We ran PET-OMat-S+D3(BJ) (machine-learned potential) on NaCl (F-43m) and found that its formation energy from the elements is -1.95 eV/atom. Measurements on NaCl (Fm-3m) find a formation enthalpy of -411.2 kJ/mol, or -2.131 eV/atom (298 K, Kubaschewski thermochemical tables).

We ran PBE+D3(BJ) on ordered VS₁.₅Se₀.₅ (#156) and found that its formation energy from the elements is -0.91 eV/atom.

We ran WC on a sheet of HfSnSe4 and found that its formation energy from the elements is -0.81 eV/atom.

We ran LDA on CoNiSi2P2 (R3m) and found that its formation energy from the elements is -0.31 eV/atom.

When wurtzite Si₀.₅Ge₀.₅ is calculated with PBE, the formation energy from the elements is 0.04 eV/atom.

When Ge2 N4 Sn1 Zn1 (#8) is calculated with LDA, the formation energy from the elements is -0.18 eV/atom.

When BaSrHf2O6 (Imm2) is calculated with MACE-MPA-0+D3(BJ) (machine-learned potential), the formation energy from the elements is -3.62 eV/atom.

We ran vdW-DF2 on Al1 Lu1 O6 Sc2 (#187) (remark: doubtful: it includes the strain energy of another functional's geometry) and found that its formation energy from the elements is -3.61 eV/atom.

We ran PBEsol on Ga1 In1 N6 Sc4 (#6) and found that its formation energy from the elements is -1.33 eV/atom.

We ran r²SCAN on Ag3 In1 Se2 (#47) (remark: doubtful: it includes the strain energy of another functional's geometry) and found that its formation energy from the elements is 0.16 eV/atom.

When Lu3 Mn9 Ni2 (#71) is calculated with PBE, the formation energy from the elements is 0.00 eV/atom.

We ran r²SCAN on Al2 Ba1 O6 Zr1 (#155) (remark: doubtful: it includes the strain energy of another functional's geometry) and found that its formation energy from the elements is -3.18 eV/atom.

We ran PET-OMat-S (machine-learned potential) on ZrPt2NiGe4 (Pm) and found that its formation energy from the elements is -0.41 eV/atom.

When C3 Ge5 (#215) is calculated with PBEsol, the formation energy from the elements is 0.60 eV/atom.

When Li2 O6 P1 Ta1 (#148) is calculated with PBE, the formation energy from the elements is -2.32 eV/atom.

When Fe1 Mn1 O6 Sb2 (#146) is calculated with PBE (remark: not the ground state; doubtful: it includes the strain energy of another functional's geometry), the formation energy from the elements is -1.36 eV/atom.

When Li2 Pb1 Si1 (#194) is calculated with PBEsol, the formation energy from the elements is 0.08 eV/atom.

When Ca1 N1 Se3 (#148) is calculated with vdW-DF-cx (remark: doubtful: it includes the strain energy of another functional's geometry), the formation energy from the elements is -0.38 eV/atom.

When C6 Si5 Sn1 (#156) is calculated with PBEsol, the formation energy from the elements is -0.01 eV/atom.

When Mo1 Si2 Ti1 (#26) is calculated with RPBE (remark: doubtful: it includes the strain energy of another functional's geometry), the formation energy from the elements is -0.47 eV/atom.

We ran r²SCAN+rVV10 on Ga3 Ge2 (#166) (remark: doubtful: it includes the strain energy of another functional's geometry) and found that its formation energy from the elements is 0.33 eV/atom.

When hexagonal MnFeP is calculated with PBEsol, the formation energy from the elements is -0.63 eV/atom.

When Cu1 Pt1 Ta2 (#123) is calculated with LDA (remark: doubtful: it includes the strain energy of another functional's geometry), the formation energy from the elements is -0.08 eV/atom.

We ran PBE on Cd1 Hg4 Mg1 O6 (#156) (remark: doubtful: it includes the strain energy of another functional's geometry) and found that its formation energy from the elements is -0.70 eV/atom.

When Ge3 Hf3 N8 (#6) is calculated with WC, the formation energy from the elements is -0.95 eV/atom.

When Zn2Ga2S5 (P-3m1) is calculated with MACE-MPA-0 (machine-learned potential) (remark: doubtful: it includes the strain energy of another functional's geometry), the formation energy from the elements is -0.51 eV/atom.

When Nb1 O4 Ti1 (#123) is calculated with MACE-MPA-0 (machine-learned potential), the formation energy from the elements is -2.70 eV/atom.

When Sr2HfNbO6 (Pmmm) is calculated with MACE-MPA-0 (machine-learned potential), the formation energy from the elements is -3.20 eV/atom.

We ran PBE+D3 on Ca1 O2 Pb1 (#51) (remark: doubtful: it includes the strain energy of another functional's geometry) and found that its formation energy from the elements is -2.05 eV/atom.

When HfSi2N4 (Cc) is calculated with PBEsol, the formation energy from the elements is -1.19 eV/atom.

When a freestanding sheet of ordered As₂Se₁.₅S₁.₅ is calculated with MACE-MPA-0 (machine-learned potential), the formation energy from the elements is -0.12 eV/atom.

When YNbPt2 (Amm2) is calculated with SevenNet-0 (machine-learned potential), the formation energy from the elements is -0.86 eV/atom.